DFT results

Cd4Zn2S5Te (P3m1) | r2SCAN+D3(BJ) | C13: 43.43 GPa | C33: 105.8 GPa | C44: 16.11 GPa
PbHf3Se8 (Cmmm), ε_[010] = -1.5%, uniaxial | GGA-PBEsol | DOS near EF (about ±0.4 eV): 0.423 states/eV per atom | E_strained − E_unstrained: 1.968 meV atom⁻¹ | uniaxial tensile stress (negative in compression): -1.498 GPa
hexagonal zinc monoselenide | GGA-PBE (remark: without LO-TO splitting) | highest phonon wavenumber at q = 0 (without LO–TO splitting): 202 cm^-1 [experiment: ZnSe (zincblende, F-43m): highest zone-centre phonon 207 cm⁻¹ (Raman scattering)]
ordered AlP0.5As0.25Sb0.25 (Pmm2) | PBE+D3 | enthalpy of formation: -0.46 eV/atom
cubic perovskite monostrontium ruthenate, under 12 GPa | r²SCAN (remark: not the ground state) | net magnetic moment μ: 0.42 Bohr magnetons per atom [experiment: SrRuO3 (orthorhombic perovskite, Pnma) at ambient pressure: saturation moment per atom 0.28 μB]
Al2RuFeO6 (R3) | MACE-MPA-0 (machine-learned potential) | average volume per atom: 9.8 A^3/atom
HfSn3S6Se2 (Cm) | AM05 | average volume per atom: 24.2 A^3/atom
CeRuPO (P4/nmm), at 20 GPa | LDA | net magnetic moment μ: 0.00 Bohr magnetons per atom [experiment: CeRuPO (tetragonal ZrCuSiAs type, P4/nmm) at ambient pressure: saturation moment per atom 0.1075 μB (single crystal, along c, 2 K, SQUID magnetization)]
CoNi3Ge2Si2 (Pm), ε_[010] = +1.5%, uniaxial | GGA-PBEsol | lattice parameter a: 5.205 Å | lattice constant b: 3.327 Å | lattice parameter c: 5.715 Å | crystallographic density Dx: 7.323 g/cm^3 | mean nearest-neighbour (NN) spacing: 2.285 Å | distance from cobalt to the closest atom in its first coordination shell: 2.278 Å
AgF2 (P42/mnm) | PET-MAD-S 1.6 (machine-learned potential) (remark: doubtful: it includes the strain energy of another functional's geometry) | total energy with respect to the P21/c structure: 18.93 meV atom⁻¹
W2MoTaN4 (P3m1), -3.6% [1-100] uniaxial strain, lateral dimensions fixed | SevenNet-l3i5 (machine-learned potential) | E_strained − E_unstrained: 18.60 meV atom⁻¹ | uniaxial tensile stress (negative in compression): -16.99 GPa
hafnium germanate (I-4m2) | RPBE+U | effective mass of electrons: 0.53 m₀
HfW (Pm-3m), +1.6% equibiaxial strain in (110) | PET-OMAD-S (machine-learned potential) | E_strained − E_unstrained: 4.551 meV atom⁻¹ | direction-averaged in-plane stress σip (positive for tension): 2.524 GPa
beta-K2Hg3Ge2S8, ε_[100] = +1.5%, uniaxial | LDA | theoretical minimum direct energy gap: 1.951 eV
Sc3RuIr2P3 (Amm2), -2% equibiaxial strain in (010) | GGA-PBEsol | lattice parameter a: 3.719 Å | lattice constant b: 11.16 Å | lattice parameter c: 6.228 Å | crystallographic density Dx: 9.163 g/cm^3 | mean nearest-neighbour (NN) spacing: 2.479 Å | distance from phosphorus to the closest atom in its first coordination shell: 2.365 Å
TiVSiGe (Pm) | PET-MAD-S 1.6 (machine-learned potential) | enthalpy of formation: -0.33 eV/atom
Ag3Cu2In (P-6m2), -1.5% equibiaxial strain in (0001) | GGA-PBE | lattice parameter a: 2.921 Å | lattice parameter c: 13.54 Å | crystallographic density Dx: 9.382 g/cm^3 | mean nearest-neighbour (NN) spacing: 2.765 Å | distance from indium to the closest atom in its first coordination shell: 2.789 Å | distance from indium to the furthest atom in its first coordination sphere: 2.921 Å
Sn6GePb9 (R3m) | RPBE | average volume per atom: 42.0 A^3/atom
Ca2SnPCl3 (P4/mmm), on the lattice of Ca2SnPBr3 | PBEsol+D3(BJ) (remark: doubtful: the k-mesh, or the interpolation on it, may be too coarse) | DOS near EF (about ±0.2 eV): 0.097 states/eV per atom
ordered Mg0.5Zn0.5Se (R-3m), ε_[0001] = -2%, uniaxial | GGA-PBE | average volume per atom: 19.9 A^3/atom
silver indium ditelluride (P-4m2), under 1 GPa | GGA-PBE (remark: without LO-TO splitting) | highest phonon wavenumber at q = 0 (without LO–TO splitting): 169 cm^-1 [experiment: AgInTe2 (I-42d) at ambient pressure: highest zone-centre phonon 168 cm⁻¹ (far-infrared reflectivity)]
niobium(IV) bromide (C2/m), +4.5% equibiaxial strain in (100) | LDA | average volume per atom: 27.1 A^3/atom [experiment: unstrained NbBr4 (C2/m): volume 28.93 Å³/atom (298 K, diffraction)]
ordered Ta0.5Nb0.5Ir (P4/mmm), +1.6% equibiaxial strain in (001) | optB88-vdW | average volume per atom: 16.3 A^3/atom
Ag3Au2InSn2 (Pm), ε_[001] = -0.8%, uniaxial | r²SCAN | average volume per atom: 20.7 A^3/atom